Simulation summary

rutile cobalt difluoride, under biaxial strain of +1.6% in the (001) plane by GGA-PBEsol (remark: without LO-TO splitting) → top zone-centre optical mode 443 cm-1
Sn3CO8 (C2) by SevenNet-0+D3(BJ) (machine-learned potential) (remark: without LO-TO splitting) → top zone-centre optical mode 1123 cm-1
triclinic Bi3TaO7 (P-1, triclinic) by SevenNet-0+D3(BJ) (machine-learned potential) (remark: without LO-TO splitting) → top zone-centre optical mode 803 cm-1
PbO (lead monoxide), sheet, lattice parameters set to SnO values by LDA (remark: doubtful: it relaxed to a cell whose proportions differ from the given one's by over 8%; without LO-TO splitting) → top zone-centre optical mode 529 cm-1
tetragonal SbSe3 (P4/mmm, tetragonal) by PET-OMat-S (machine-learned potential) (remark: without LO-TO splitting) → top zone-centre optical mode 108 cm-1
GaN (gallium(III) nitride) by GGA-PBEsol (remark: without LO-TO splitting) → top zone-centre optical mode 678 cm-1; vs measured: highest zone-centre phonon = 692 cm⁻¹ (300 K, inelastic x-ray scattering)
CuAu-ordered copper indium sulfide (P-4m2, tetragonal), +1% axial strain in the [100] direction by GGA-PBE (remark: without LO-TO splitting) → top zone-centre optical mode 287 cm-1; vs measured: unstrained CuInS2 (I-42d): highest zone-centre phonon = 328 cm⁻¹ (infrared spectroscopy)
LuSi2 (P6/mmm) by MACE-MPA-0 (machine-learned potential) (remark: without LO-TO splitting) → top zone-centre optical mode 433 cm-1
cubic Al4P3N (P-43m, cubic) by PET-OMAD-S (machine-learned potential) (remark: without LO-TO splitting) → top zone-centre optical mode 513 cm-1
NaZnVO4 (Cmcm) by PET-OMat-S (machine-learned potential) (remark: without LO-TO splitting) → top zone-centre optical mode 868 cm-1
orthorhombic InGaAl2Sb4 (Pmm2, orthorhombic) by LDA (remark: without LO-TO splitting) → top zone-centre optical mode 324 cm-1
alpha-cristobalite silicon dioxide (P4_12_12, tetragonal) by SevenNet-0 (machine-learned potential) (remark: without LO-TO splitting) → top zone-centre optical mode 1168 cm-1; vs measured: highest zone-centre phonon = 1196 cm⁻¹ (powder, infrared spectroscopy)
HfTi5Si6 (Pmmm) by PET-MAD-S 1.6 (machine-learned potential) (remark: without LO-TO splitting) → top zone-centre optical mode 389 cm-1
trigonal InGa3TeSe3 (P3m1, trigonal), pressurized to 1.5 GPa by MACE-MPA-0+D3(BJ) (machine-learned potential) (remark: without LO-TO splitting) → top zone-centre optical mode 288 cm-1
orthorhombic Ga6P5As (C222, orthorhombic) by PET-OMat-S (machine-learned potential) (remark: without LO-TO splitting) → top zone-centre optical mode 362 cm-1
rutile stannic oxide, under biaxial strain of +1.6% in the (001) plane, other dimensions fixed by MACE-MPA-0 (machine-learned potential) (remark: without LO-TO splitting) → top zone-centre optical mode 670 cm-1; vs measured: unstrained SnO2 (rutile, P42/mnm): highest zone-centre phonon = 782 cm⁻¹ (single crystal, B2g, Raman active)
hexagonal TiMoN2 (P6_3/mmc, hexagonal), under biaxial strain of -3% in the (0001) plane, other dimensions fixed by GGA-PBE (remark: without LO-TO splitting) → top zone-centre optical mode 646 cm-1
Mn2CoNi (Pmmm) by PET-OMat-S (machine-learned potential) (remark: not the ground state; without LO-TO splitting) → top zone-centre optical mode 290 cm-1
tetragonal HgSiSb2 (P4/mmm, tetragonal) by MACE-MPA-0 (machine-learned potential) (remark: without LO-TO splitting) → top zone-centre optical mode 135 cm-1
ScGa2AlN4 (Pm) by PET-OMAD-S (machine-learned potential) (remark: without LO-TO splitting) → top zone-centre optical mode 730 cm-1
rock-salt strontium telluride (Fm-3m, cubic), under biaxial strain of +3% in the (001) plane by GGA-PBEsol (remark: without LO-TO splitting) → top zone-centre optical mode 129 cm-1
SrC2N2Te2 (C2/c) by PET-OMAD-S (machine-learned potential) (remark: without LO-TO splitting) → top zone-centre optical mode 2056 cm-1
orthorhombic Mn3CuZn4 (Cmmm, orthorhombic) by PET-OMat-S (machine-learned potential) (remark: without LO-TO splitting) → top zone-centre optical mode 246 cm-1
hexagonal Pb6SiO8 (P6_3mc, hexagonal) by SevenNet-l3i5 (machine-learned potential) (remark: without LO-TO splitting) → top zone-centre optical mode 810 cm-1
orthorhombic ThVB4 (Cmmm, orthorhombic) by r²SCAN (remark: without LO-TO splitting) → top zone-centre optical mode 897 cm-1
trigonal HgMg3S2Se2 (P3m1, trigonal) by r²SCAN (remark: without LO-TO splitting) → top zone-centre optical mode 366 cm-1
Pb2AlTaO6 (P4/mmm) by SevenNet-l3i5+D3(BJ) (machine-learned potential) (remark: without LO-TO splitting) → top zone-centre optical mode 725 cm-1
VC (Fm-3m), on the lattice of TiC by MACE-MPA-0 (machine-learned potential) (remark: without LO-TO splitting) → top zone-centre optical mode 307 cm-1
FeSi-type RuSi (P213) by r²SCAN (remark: without LO-TO splitting) → top zone-centre optical mode 446 cm-1
hexagonal Ca3Ag3PSb2 (P-6, hexagonal) by PET-OMat-S (machine-learned potential) (remark: without LO-TO splitting) → top zone-centre optical mode 218 cm-1
cubic CdS2 (Pa-3, cubic), lattice parameters set to ZnS2 values by GGA-PBEsol (remark: without LO-TO splitting) → top zone-centre optical mode 551 cm-1
orthorhombic NbAl (Cmmm, orthorhombic) by PET-OMAD-S (machine-learned potential) (remark: without LO-TO splitting) → top zone-centre optical mode 315 cm-1